According to r2SCAN+U, melilite-type Ba₂FeGe₂O₇ (at 300 K) has a phononic part of the thermal conductivity of 1.4 W/m·K, a lattice thermal conductivity κ_l in the absence of isotopic disorder of 1.4 W/m·K, a lattice contribution to the thermal conductivity with 100 nm grains of 1.1 W/m·K, a phononic thermal diffusivity of 0.70 mm²/s, a C_V of 1.97 MJ/(m³ K) and a heat-capacity-weighted phonon–phonon linewidth in per cent of frequency of 4.6.

According to r2SCAN, Ga₂AlCrS₆ [C2/c] (at 600 K) has a phonon frequency at 50% of cumulative κ_lat (grain size 100 nm) of 58 cm^-1 and a phonon frequency at 90% of cumulative κ_lat (grain size 100 nm) of 153 cm^-1.

At the r2SCAN level, copper aluminum disulfide [P-4m2] shows an average volume per atom of 18.3 Å^3/atom. In experiments on CuAlS2 (I-42d), the volume is 18.57 Å³/atom (diffraction).

According to r2SCAN, ZnS [P3m1] (remark: signs depend on the cell's orientation) has a linear electrooptic coefficient r33 (ionic term) of -0.49 pm/V, a linear electrooptic coefficient r13 (ionic term) of 0.28 pm/V, a linear electrooptic coefficient r51 (ionic term) of 0.28 pm/V and a linear electrooptic coefficient r22 (ionic term) of 0.00 pm/V.